Simulation summary

With HSE06+D3, we obtain for monoclinic C8H7SbSe2 (P2_1) a calculated band gap of 1.2 eV.

With r²SCAN, we obtain for Mo2CoPtAl8 (R3) a lattice constant a of 4.881 Å, a lattice constant c of 25.48 Å, a density of 6.271 g/cm³, a mean distance to the nearest neighbour of 2.591 Å, a shortest distance from Al to its first shell of neighbours of 2.506 Å and a longest distance from Al to its first shell of neighbours of 2.911 Å.

Calculations on alpha-chromium metal (under biaxial strain of -0.5% in the (001) plane) with OFR2 yield a volume of 11 Å³ per atom. As measured, unstrained Cr (Im-3m) has a volume of 11.99 Å³/atom (diffraction).

With LDA, we obtain for TiBi2FeO6 (R-3) a density of states within about 0.2 eV of the Fermi level of 0.520 states/eV per atom, a spin polarisation near the Fermi level of -100 % and a largest spin moment on one atom of 3.527 μB.

With HSE, we obtain for orthorhombic intermetallic TiCu2 (Cmcm) (uniaxially strained by +0.75% along [001]) a calculated band gap of 0.0 eV.

With GGA-PBEsol, we obtain for tetragonal BrLu3O4 (P4/mmm) (remark: doubtful: the cell is unstable against strain in DFT) an elastic constant C11 of 193.5 GPa, an elastic constant C12 of 74.45 GPa, an elastic constant C13 of 19.21 GPa, an elastic constant C33 of 91.83 GPa and an elastic constant C44 of -12.40 GPa.

With MACE-MPA-0 (machine-learned potential), we obtain for trigonal Mg4SSn2Te5 (P3m1) a volume of 27 Å³ per atom.

With r²SCAN, we obtain for Cs2NpI6 (Fm-3m) a largest spin moment on one atom of 3.264 μB.